Compound	Symmetry	System	Functional	Remark	Net moment [μB/atom]	experimental value
Ni3Au4	I4/mmm	-1.2% uniaxial strain along [100]	PBEsol	-	0.1	-
MgAg2MnO4	#10	-	PBEsol+SOC	-	0.4	-
Mn3NbZn8	#156	-	r2SCAN	-	0.8	-
Ta4OsFe3	P4/mmm	-	r2SCAN	-	0.5	-
FeRhPtNi	#47	-	AM05	-	1.2	-
NbVF6	I4/mmm	+2% biaxial strain in the (110) plane	BEEF-vdW	-	0.0	-
Co6PtGe4	#156	under biaxial strain of -3% in the (0001) plane	HSE06	doubtful: the cell isn't fully relaxed	0.7	-
MnNi2Sb	#123	-	SOGGA11	-	0.0	MnNi2Sb (Fm-3m): saturation moment per atom 0.925 μB (low-temperature magnetization)
MoInO4	#65	-	PBEsol	-	0.2	-
Co4Ni3Ga	#139	-	LDA	-	0.9	-
Y2CoNi4Si3	#115	at 4 GPa	TASK	-	0.3	-
Ba2SrFeO6	#225	-	LDA+U	-	0.4	-
BaCoC2O6	#166	alternating spin-up and spin-down (0001) planes	HSE06	-	0.0	-
Ru2CoPt4Cu	P4/mmm	-	PBEsol	-	0.5	-
Fe3Se4 (triiron tetraselenide)	#176	-	PBEsol	doubtful	0.7	Fe3Se4 (C2/m): saturation moment per atom 0.1286 μB (powder, experimental value quoted from Lambert-Andron 1969)
BaEu2Cu6Al3	C2/m	+3.6% biaxial strain in the (010) plane	PBEsol	-	1.2	-